DFT results

With PET-MAD-S 1.6 (machine-learned potential), we obtain for Cu$_3$GeN in Pm$\bar{3}$m, #221 (remark: without LO-TO splitting) a highest zone-center phonon frequency of 544 cm-1. Calculations on SrPd$_2$As$_2$ in I4/mmm, #139 with DFT-HSE06 (remark: without LO-TO splitting) yield a highest zone-center phonon frequency of 205 cm-1. Calculations on MoVTe4 in P-6m2 (-3% uniaxial strain along [1-100]) with r²SCAN+rVV10 (remark: without LO-TO splitting) yield a highest zone-center phonon frequency of 310 cm-1. With DFT-HSE06, we obtain for ZnTeO4 in P2/c (+2.4% biaxial strain in the (010) plane) (remark: without LO-TO splitting) a highest zone-center phonon frequency of 786 cm-1. Calculations on SrHN in Pnma with DFT-PBEsol (remark: without LO-TO splitting) yield a highest zone-center phonon frequency of 3215 cm-1. Calculations on AgCdAsO4 in I-4 with MACE-MPA-0 (machine-learned potential) (remark: without LO-TO splitting) yield a highest zone-center phonon frequency of 768 cm-1. With r²SCAN+D3(BJ), we obtain for Sc$_2$ZnSnO$_6$ in R3, #146 (remark: without LO-TO splitting) a highest zone-center phonon frequency of 657 cm-1. Calculations on Cs$_2$SnCl$_2$I$_2$ in I4/mmm, #139 (ε$_{biax}$ = -0.8% in the (100) plane) with DFT-r2SCAN (remark: without LO-TO splitting) yield a highest zone-center phonon frequency of 113 cm-1. With DFT-PBEsol, we obtain for WRuAl$_2$ in I4/mmm, #139 (remark: without LO-TO splitting) a highest zone-center phonon frequency of 366 cm-1. Calculations on Ba2ZnWO6 in Fm-3m with PET-OMAD-S (machine-learned potential) (remark: without LO-TO splitting) yield a highest zone-center phonon frequency of 803 cm-1. Experiment gives it a highest zone-centre phonon of 822 cm⁻¹ (powder, Raman). With MACE-MPA-0 (machine-learned potential), we obtain for InGa$_3$Al$_4$Sb$_8$ in R3m, #160 (remark: without LO-TO splitting) a highest zone-center phonon frequency of 292 cm-1. Calculations on γ′-Ni3Al in Pm-3m (+2% uniaxial strain along [001]) with optB86b-vdW (remark: without LO-TO splitting) yield a highest zone-center phonon frequency of 333 cm-1. With DFT-HSE06, we obtain for Sc$_2$InGaN$_4$ in Pm, #6 (remark: without LO-TO splitting) a highest zone-center phonon frequency of 661 cm-1. Calculations on CsSrH2F in P4/mmm (on the lattice of CsCaH2F) with SOGGA (remark: without LO-TO splitting) yield a highest zone-center phonon frequency of 1335 cm-1. With DFT-PBEsol, we obtain for anti-Ruddlesden–Popper Ca$_4$As$_2$O in I4/mmm, #139 (remark: without LO-TO splitting) a highest zone-center phonon frequency of 430 cm-1. With PET-OMat-S (machine-learned potential), we obtain for Ta$_4$CP$_2$N in P$\bar{3}$m1, #164 (remark: without LO-TO splitting) a highest zone-center phonon frequency of 618 cm-1. With DFT-PBEsol, we obtain for In$_2$Al$_3$P$_4$Sb in R3m, #160 (remark: without LO-TO splitting) a highest zone-center phonon frequency of 438 cm-1. With DFT-HSE06, we obtain for BaZrAs$_2$O$_8$ in P$\bar{3}$m1, #164 (remark: without LO-TO splitting) a highest zone-center phonon frequency of 1014 cm-1. With DFT-PBEsol, we obtain for TiNbCu6 in P4/mmm (remark: without LO-TO splitting) a highest zone-center phonon frequency of 270 cm-1. With DFT-PBEsol, we obtain for TlSbF4 in C2 (-1% biaxial strain in the (001) plane) (remark: doubtful: it relaxed to a cell whose proportions differ from the given one's by over 8%; without LO-TO splitting) a highest zone-center phonon frequency of 468 cm-1. Calculations on ScZrRuCo in P4mm (-2.4% biaxial strain in the (100) plane) with PET-OMat-S (machine-learned potential) (remark: without LO-TO splitting) yield a highest zone-center phonon frequency of 317 cm-1. With DFT-r2SCAN, we obtain for K$_2$PdO$_2$ in Cmc2$_1$, #36 (remark: without LO-TO splitting) a highest zone-center phonon frequency of 533 cm-1. With DFT-PBEsol, we obtain for YRuIn$_5$ in P4/mmm, #123 (remark: without LO-TO splitting) a highest zone-center phonon frequency of 209 cm-1. Calculations on Ge$_2$Sn$_4$Se$_5$Te in P3m1, #156 with DFT-PBEsol (remark: without LO-TO splitting) yield a highest zone-center phonon frequency of 169 cm-1. With PET-MAD-S 1.6 (machine-learned potential), we obtain for Nb$_4$Co$_3$Ir in I4/mmm, #139 (uniaxial strain ∥ [110]: -4.5%) (remark: without LO-TO splitting) a highest zone-center phonon frequency of 288 cm-1. Calculations on HP1-SiS$_2$ (pressure: 4 GPa) with PET-OMAD-S+D3(BJ) (machine-learned potential) (remark: without LO-TO splitting) yield a highest zone-center phonon frequency of 605 cm-1. Experimentally, SiS2 (bulk chain structure of edge-sharing tetrahedra, Ibam) at ambient pressure has a highest zone-centre phonon of 630 cm⁻¹ (Raman). With DFT-r2SCAN, we obtain for MgCdZn2S4 in R3m (remark: without LO-TO splitting) a highest zone-center phonon frequency of 388 cm-1. Calculations on zincblende MgTe (same cell size and shape as MnTe) with DFT-PBEsol (remark: without LO-TO splitting) yield a highest zone-center phonon frequency of 272 cm-1. Measurements on unstrained MgTe (phase not stated) find a zone-centre TO phonon of 235 cm⁻¹ (300 K, Raman spectroscopy). With EAM (force field), we obtain for Pd5Ag in P4/mmm (remark: without LO-TO splitting) a highest zone-center phonon frequency of 209 cm-1. Calculations on SrAuBi in P$\bar{6}$m2, #187 with DFT-HSE06 (remark: without LO-TO splitting) yield a highest zone-center phonon frequency of 126 cm-1. Calculations on Hf$_3$TeSe$_8$ in R$\bar{3}$m, #166 with r²SCAN+rVV10 (remark: without LO-TO splitting) yield a highest zone-center phonon frequency of 228 cm-1. Calculations on AuInS$_2$ in P$\bar{4}$m2, #115 with PET-OMAD-S (machine-learned potential) (remark: without LO-TO splitting) yield a highest zone-center phonon frequency of 279 cm-1.